DFT results

[DFT-HSE06] Y2Mn2O7 (Fd-3m): max abs(m) in Mn atomic spheres = 2.72 μ_B
[DFT-r2SCAN] Sr6YRh(BO3)6 (R-3): number of electrons in occupied 4d states per Y atom = 1.1, occupied Y 4d band centre relative to the VBM = -4.07 eV, number of electrons in occupied 4d states per Rh atom = 7.3, occupied Rh 4d band centre relative to the VBM = -1.75 eV, number of electrons in occupied 2p states per B atom = 1.0, occupied B 2p band centre relative to the VBM = -5.03 eV
[r2SCAN+rVV10] monoclinic Ba4TeSeI2 (P2/m, No. 10): mean Bader basin volume V_Bader of Ba = 30.6 Å³, mean Bader basin volume V_Bader of Te = 52.9 Å³, mean Bader basin volume V_Bader of Se = 43.7 Å³, mean Bader basin volume V_Bader of I = 52.3 Å³
[r2SCAN+rVV10] C14H18Ag2I4N2 (P-1): mean atomic volume = 13 Å³ per atom [experiment: volume 13.71 Å³/atom (298 K, diffraction)]
[DFT-r2SCAN] trigonal Sc3GaCN (P-3m1, No. 164): density of electronic states at ε_F = 0.44 per eV per atom
[DFT-r2SCAN] tetragonal MnFeAl2 (P4/mmm, No. 123): small-sphere absorption in water over the 400–700 nm range = 13 μm²/μm³, small-sphere absorption in water over the 700–1350 nm range = 4.6 μm²/μm³
[DFT-HSE06] orthorhombic MnSbO4 (Cmmm, No. 65): max abs(m) in Mn atomic spheres = 3.36 μ_B
[r2SCAN+rVV10] hexagonal CsScCl3 (P63/mmc, No. 194): K = 22.0 GPa
[r2SCAN+rVV10] orthorhombic MgInCl3 (Pnma, No. 62): mean Bader basin volume V_Bader of Mg = 5.5 Å³, mean Bader basin volume V_Bader of In = 27.6 Å³, mean Bader basin volume V_Bader of Cl = 29.4 Å³
[r2SCAN+rVV10] cubic Rb2HgPtBr6 (Fm-3m, No. 225): density of states at the Fermi level with spin-orbit coupling = 0.04 per eV per atom
[r2SCAN+rVV10] orthorhombic BiCdSe2Br (Pnma, No. 62): principal EFG component V_zz at the Br site = -16.3 ×10²¹ V/m², electric field gradient asymmetry η at the bromine nucleus = 0.28, absolute value of eQV_zz/h at the bromine nucleus = 122 MHz, max. NQR freq. (Br) = 61.6 MHz
[r2SCAN+rVV10] La5GeBi2 (Pnma): absolute value of eQV_zz/h at the bismuth nucleus = 103 MHz, max. NQR freq. (Bi) = 16.7 MHz
[r2SCAN+rVV10] triclinic RbHg2InBr8 (P-1, No. 2): minimum mercury–bromine bond distance d_min = 2.55 Å, minimum indium–bromine bond distance d_min = 2.61 Å, minimum rubidium–bromine bond distance d_min = 3.38 Å
[r2SCAN+U] monoclinic LiFeP2O7 (P21, No. 4): number of electrons in occupied 3d states per Fe atom = 5.6, occupied Fe 3d band centre relative to the VBM = -5.63 eV, number of electrons in occupied 3p states per P atom = 1.1, occupied P 3p band centre relative to the VBM = -5.22 eV, number of electrons in occupied 2p states per O atom = 5.1, occupied O 2p band centre relative to the VBM = -2.84 eV
[DFT-r2SCAN] monoclinic Cu2RhSe2S (C2/m, No. 12): number of electrons in occupied 3p states per S atom = 4.5, barycentre of the filled part of the S 3p band referenced to the Fermi energy = -4.03 eV
[r2SCAN+rVV10] monoclinic IrSbXeF12 (Cc, No. 9): number of electrons in occupied 5p states per Xe atom = 4.6, occupied Xe 5p band centre relative to the VBM = -3.03 eV, number of electrons in occupied 2p states per F atom = 5.5, occupied F 2p band centre relative to the VBM = -3.82 eV
[DFT-r2SCAN] Ag5SF5 (C2/m): mean atomic volume = 16 Å³ per atom
[r2SCAN+U+rVV10] orthorhombic MnPa6Cl15 (Fmm2, No. 42): Mn-projected spin moment magnitude from a calculation with spin-orbit coupling = 0.98 μ_B, net spin moment μ_S from a spin-orbit calculation = 1.92 μB per formula unit
[r2SCAN+rVV10] Ag2SnTe3 (Imm2), 119Sn Mössbauer spectrum: isomer shift at Sn nuclei (CaSnO3 or SnO2 standard) = 2.08 mm/s, Mössbauer quadrupole splitting of tin = 0.89 mm/s, principal EFG component V_zz at the Sn site = -10.2 ×10²¹ V/m², electric field gradient asymmetry η at the tin nucleus = 0.59
[r2SCAN+rVV10] trigonal Hf3Te4S2 (P3m1, No. 156): single-crystal elastic constant C11 = 99.8 GPa, single-crystal elastic constant C12 = 19.3 GPa, single-crystal elastic constant C13 = 9.7 GPa, single-crystal elastic constant C33 = 35.7 GPa, single-crystal elastic constant C44 = 11.7 GPa, single-crystal elastic constant C14 = 3.6 GPa
[DFT-r2SCAN] orthorhombic TbVB4 (Pbam, No. 55): mean atomic volume = 10 Å³ per atom
[DFT-r2SCAN] Mg6PdAg2 (P-3m1): single-crystal elastic constant C11 = 115 GPa, single-crystal elastic constant C12 = 44.2 GPa, single-crystal elastic constant C13 = 24.6 GPa, single-crystal elastic constant C33 = 126 GPa, single-crystal elastic constant C44 = 23.9 GPa, single-crystal elastic constant C14 = -16.4 GPa
[r2SCAN+rVV10] monoclinic K3PuSe4 (P2/c, No. 13): occupied Se 4p band centre relative to the VBM = -1.37 eV
[DFT-r2SCAN] tetragonal La4Sn2C (I4/mmm, No. 139): free-carrier plasma frequency = 0.94 eV, √⟨v_F²⟩ = 3.21 ×10⁵ m/s, product of resistivity and mean free path = 193 ×10⁻¹⁶ Ω m², minimum plasma frequency = 0.88 eV, largest principal plasma frequency = 1.07 eV, ρλ product along the best axis = 163 ×10⁻¹⁶ Ω m²
[r2SCAN+U] CsAcCoO4 (P21/m): m_e* (DOS) = 20 m_e, conduction-band effective DOS at 300 K = 2.2e+21 per cm³, energy offset of the next same-spin conduction band = 0.00 eV, effective mass (holes) = 37 m_e, m_dh* = 21 m_e, valence band effective density of states N_v at 300 K = 2.4e+21 per cm³
[DFT-r2SCAN] tetragonal Hf2NiRuSb2 (I-42d, No. 122): number of electrons in occupied 5s states per Sb atom = 1.5, occupied Sb 5s band centre relative to the VBM = -10.30 eV, number of electrons in occupied 5p states per Sb atom = 3.6, occupied Sb 5p band centre relative to the VBM = -3.75 eV
[r2SCAN+rVV10] monoclinic La3NTe3 (C2/m, No. 12): effective electron mass m*_e (∥ [10−1]) = 0.61 m_e, m_e* at 7° from [101] = 0.65 m_e, electron effective mass along b = 1.1 m_e
[r2SCAN+rVV10] SrMg3Cl8 (R-3m): number of electrons in occupied 3p states per Cl atom = 5.8, occupied Cl 3p band centre relative to the VBM = -1.32 eV
[DFT-r2SCAN] monoclinic Ta2Ga3 (C2/m, No. 12): product of resistivity and electron mean free path along the least favourable axis = 22.3 ×10⁻¹⁶ Ω m²
[DFT-r2SCAN] orthorhombic Cs2RbMgF5 (Immm, No. 71): m_e* = 0.57 m_e
[r2SCAN+U] cubic Cu3Co3Te2O12 (I213, No. 199): number of electrons in occupied 3d states per Cu atom = 9.2, occupied Cu 3d band centre relative to the VBM = -3.61 eV, number of electrons in occupied 3d states per Co atom = 7.2, occupied Co 3d band centre relative to the VBM = -2.67 eV, number of electrons in occupied 5s states per Te atom = 0.7, occupied Te 5s band centre relative to the VBM = -10.44 eV
[r2SCAN + spin-orbit coupling] Ag2CuIBr2 (Cmc21): r²SCAN bandgap including SOC = 1.10 eV